Computed values

* Cu₂CdSnTe₂Se₂ (C2, no. 5), temperature: 300: r2SCAN share of the heat-carrying phonons' scattering that is by four-phonon collisions at 300 K by the Boltzmann equation in r2SCAN 15.7 %, free path beyond which half of the heat is carried at 300 K by the Boltzmann equation in r2SCAN 119.8 nm
* MgZrN₂ (I4₁/amd, no. 141): rev-vdW-DF2 volume 11 Å³/atom
* MgHg₂Se₃ (Imm2, no. 44): r2SCANh net moment 0.0 μB/atom
* CaMn₂Bi₂ (P-3m1, no. 164), temperature: 300, mass of: Bi, mass: 74.9: Boltzmann equation in r2SCAN, with Bi's mass set to 74.9 (remark: without scattering by spins) mean lattice thermal conductivity at 300 K by the Boltzmann equation in r2SCAN, with one element's mass changed 3.98 W/(m K), lattice thermal conductivity in its best direction at 300 K by the Boltzmann equation in r2SCAN, with one element's mass changed 4.00 W/(m K), lattice thermal conductivity in its worst direction at 300 K by the Boltzmann equation in r2SCAN, with one element's mass changed 3.94 W/(m K), ratio of the best direction's lattice thermal conductivity to the worst's at 300 K by the Boltzmann equation in r2SCAN, with one element's mass changed 1.01, mean lattice thermal conductivity with one isotope of each element at 300 K by the Boltzmann equation in r2SCAN, with one element's mass changed 3.99 W/(m K), lattice thermal conductivity along a at 300 K by the Boltzmann equation in r2SCAN, with one element's mass changed 4.00 W/(m K)
* Li₂NiMnTi₂O₈ (C2/m, no. 12): r2SCAN+U calculated band gap 1.7 eV
* Fe₂Co₄GaSi (P4/mmm, no. 123): r2SCAN largest atomic moment 3.04 μB, magnetisation 1.44 T, size of the spin polarisation at Fermi level 100 %, lead of parallel spins over the best other order 268 meV per magnetic atom
* perovskite MnTiO₃: r2SCAN+U net moment 0.0 μB/atom
* Y₃HgTe₂ (Immm, no. 71), (010) surface plane: r2SCAN+rVV10 work function 3.6 eV
* HfPt₅P (P4/mmm, no. 123): r2SCAN density 17.83 g/cm³, energy above competing phases 2 meV/atom, cohesive energy 6.32 eV/atom, states at Fermi level 0.35 per eV per atom
* B3 BeSe: HSE06 net moment 0.0 μB/atom
* V₃MoO₆ (R3, no. 146), gap: HSE06, wavelength: 589, thickness: 50: r2SCAN+U with independent particles and HSE06's gap spread of the onset of absorption between polarisations 0.27 eV, absorption coefficient at 589 nm 0.90 per μm, limiting solar efficiency of a film 50 nm thick 8.8 %, electronic permittivity by independent particles 5.93
* CaHgSi₂P₄ (I-4, no. 82), (101) surface plane: r2SCAN (remark: perhaps lowered by a distortion) surface energy 0.7 J/m2
* wurtzite LiBr (P63mc): HSE06 calculated least direct gap 6.13 eV, density 2.86 g/cm³, energy above competing phases -908 meV/atom; vs measured: LiBr (Fm-3m): band gap = 7.6 eV; LiBr (rock salt, Fm-3m): density = 3.47 g/cm³ (295 K, X-ray density)
* LuSF (R-3m, no. 166): HSE06 volume 19 Å³/atom; vs measured: volume = 18.72 Å³/atom (diffraction)
* K₄GeSe₄ (P-43n, no. 218): r2SCAN+rVV10 bulk modulus 22 GPa
* NdScGe (I4/mmm): r2SCAN mean ε2 of the transitions between bands from 800 to 2500 nm 16.1, mean absorption of a small sphere in water from 700 to 1350 nm 4.4 μm² per μm³, mean absorption of a small sphere in water from 400 to 700 nm 16.0 μm² per μm³
* Na₅Nd₄Si₄O₁₆F (I-4, no. 82): DD-r2SCANH (remark: 4f levels left out) calculated band gap 8.3 eV
* FeCoB₂ (P2₁/m, no. 11): r2SCAN bulk modulus 272 GPa
* Cu₂CdGeTe₃Se (Cm, no. 8): Boltzmann equation in r2SCAN share of the lattice thermal conductivity that is tunnelling between modes at 300 K by the Boltzmann equation in r2SCAN 2.31 %, ratio of the best direction's lattice thermal conductivity to the worst's at 300 K by the Boltzmann equation in r2SCAN 1.19, lattice thermal conductivity in its worst direction at 300 K by the Boltzmann equation in r2SCAN 3.72 W/(m K), mean width of the phonons, as a share of their frequency, at 300 K by the Boltzmann equation in r2SCAN 2.23 %, mean lattice thermal conductivity at 300 K by the Boltzmann equation in r2SCAN 4.12 W/(m K)
* Zr₄N₃ (R-3m, no. 166): r2SCAN phonon-limited resistivity at 300 K along the best direction in r2SCAN 48.56 μΩ cm, ratio of the highest to the lowest resistivity by direction in r2SCAN 1.52, phonon-limited resistivity at 77 K by Ziman's formula in r2SCAN 6.07 μΩ cm, rise of the phonon-limited resistivity with temperature at 300 K in r2SCAN 0.422 % per K, Drude lifetime of the electrons at 300 K in r2SCAN 6.3 fs, plasma energy in r2SCAN 3.50 eV
* CoIn₃ (P4₂/mnm, no. 136): PBEsol logarithmic mean energy of the phonons that couple 10.6 meV, product of λ and the phonons' mean square energy 37 meV²
* KScSi₂O₆ (C2/c, no. 15): r2SCAN energy of formation -3.1 eV/atom
* Ga2SiTe (Pna21), gap: HSE06, wavelength: 2000, thickness: 500: r2SCAN with independent particles and HSE06's gap, where absorption reaches 1 per μm (remark: 0.57 eV above the gap) photon energy at which absorption reaches 1 per μm 1.75 eV
* Ca2V3O8 (C2/m), temperature: 300, grain: 50, mass of: Ca, mass: 200.0: Boltzmann equation in r2SCAN+U+rVV10, with Ca's mass set to 200 (remark: without scattering by spins) mean lattice thermal conductivity at 300 K by the Boltzmann equation in r2SCAN+U, with one element's mass changed 5.20 W/(m K), lattice thermal conductivity in its best direction at 300 K by the Boltzmann equation in r2SCAN+U, with one element's mass changed 5.99 W/(m K), lattice thermal conductivity in its worst direction at 300 K by the Boltzmann equation in r2SCAN+U, with one element's mass changed 4.57 W/(m K), ratio of the best direction's lattice thermal conductivity to the worst's at 300 K by the Boltzmann equation in r2SCAN+U, with one element's mass changed 1.31, mean lattice thermal conductivity with one isotope of each element at 300 K by the Boltzmann equation in r2SCAN+U, with one element's mass changed 5.27 W/(m K), lattice thermal conductivity along a at 300 K by the Boltzmann equation in r2SCAN+U, with one element's mass changed 5.38 W/(m K)